formula; space group; system; theory; remark; result; measured
Pb2SeTe; R-3m; biaxial ε∥ = -3%, (0001) plane; PBEsol; without LO-TO splitting; ω_max(Γ) 146 1/cm; -
Ga4NP2Bi; Pmm2; -; PBEsol; -; lowest zone-center optical phonon frequency (negative if imaginary) 38.20 1/cm; -
Hf2Au3Li; P4mm; -; r²SCAN; -; ΔEf -0.43 eV atom⁻¹; -
Ag3NbS2TeSe; Cm; +1% biaxial strain in the (001) plane; SevenNet-0 (machine-learned potential); -; atomic volume 30.3 Å³/atom; -
Ti3Mo2Ni; P4/mmm; -; PET-OMat-S (machine-learned potential); -; atomic volume 15.1 Å³/atom; -
gamma-CsPbI3; Pnma; +0.5% biaxial strain in the (001) plane; PBEsol; -; atomic volume 44.0 Å³/atom; unstrained CsPbI3 (Pnma): volume = 44.39 Å³/atom (293 K, diffraction)
BiGaO2S; P4mm; -; PBEsol; -; "harmonic mean of the directional hole effective masses 0.688 m0; arithmetic mean of the Voigt and Reuss shear moduli 44.61 GPa; Young's modulus (Voigt–Reuss–Hill average) 117.4 GPa; elastic constant C11 181.2 GPa; elastic constant C12 120.4 GPa"; -
Ge3SiO8; Cmmm; -; PBEsol; doubtful: two programs disagree under PBEsol; calculated Eg (direct) 2.227 eV; -
TiNiIrSn; I-4m2; -; LDA+SOC; -; "highest spin moment of any atom 0.354 μB; maximum absolute local orbital moment 0.028 μB"; -
Cd3ZnO4; P-43m; biaxial ε∥ = +1%, (110) plane; vdW-DF3-opt1; -; lowest zone-center optical phonon frequency (negative if imaginary) 70.16 1/cm; -
GaInNAs; Pmn21; biaxial ε∥ = -1%, (001) plane; PBEsol; without LO-TO splitting; ω_max(Γ) 568 1/cm; -
C15b Laves phase MgCu4Sn; -; biaxial ε∥ = -1%, (001) plane; r2SCAN+rVV10; -; "average DOS within approximately ±0.2 eV of the Fermi level 0.141 states/eV per atom; E_strained − E_unstrained 2.020 meV/atom; avg. in-plane stress (+ = tension) -2.338 GPa"; -
GaPO4; I-4; uniaxial strain ε = +1% along [110]; HSE06+BSE; -; "lowest direct exciton binding energy 1.412 eV; energy of the first bright exciton 6.118 eV; refractive index at 589 nm including excitonic effects 1.605"; unstrained GaPO4 (cristobalite type): refractive index = 1.56 (at 589 nm)
KPdO6Br; P312; -; r²SCAN; -; "density 4.095 g/cm^3; average nearest-neighbor distance ⟨dNN⟩ 1.925 Å; lattice constant a 4.996 Å; lattice parameter c 6.030 Å; avg. NN distance at the K site (6 neighbors) 2.705 Å"; -
Rh2In2Sn; P-3m1; biaxial ε∥ = -3%, (0001) plane; PBEsol; -; lowest zone-center optical phonon frequency (negative if imaginary) 125.2 1/cm; -
La4PtIn3; Pmm2; -; HSE12s; -; calculated energy band gap 0.00 eV; -
cubic LaFeO3; Pm-3m; -; PBEsol; doubtful; maximum zone-centre vibrational frequency of the computational cell 632.0 1/cm; -
D019 Ti3Sn; P63/mmc; -; PBEsol; without LO-TO splitting; ω_max(Γ) 270 1/cm; -
CrAu5; Cmmm; keeping the WAu5 lattice; BLYP; -; "average DOS within approximately ±0.2 eV of the Fermi level 0.383 states/eV per atom; spin polarization ratio near the Fermi energy -0.20 %; highest spin moment of any atom 3.598 μB"; -
Lu2O2S; P-3m1; -; HISS+SOC; -; calculated Eg (direct) 4.706 eV; optical gap = 4.48 eV (at an unstated temperature, by diffuse reflectance, on a powder)
Hf3ZrCN2; I4mm; -; r²SCAN; -; average DOS within approximately ±0.2 eV of the Fermi level 0.469 states/eV per atom; -
AgCd2InO4; I-42m; -; LDA; -; "arithmetic mean of the Voigt and Reuss shear moduli 4.76 GPa; Young's modulus (Voigt–Reuss–Hill average) 14.11 GPa; elastic constant C11 129.3 GPa; elastic constant C12 127.1 GPa; elastic constant C13 118.9 GPa; elastic constant C33 121.2 GPa"; -
HfAg; P4/nmm; -; r2SCAN+rVV10+SOC; -; calculated energy band gap 0.00 eV; -
P4SeS; P-1; -; HSE06+D3(BJ); doubtful: it includes the strain energy of another functional's geometry; mixing energy relative to P2Se and P2S in the P21/m structure -1.441 meV/atom; -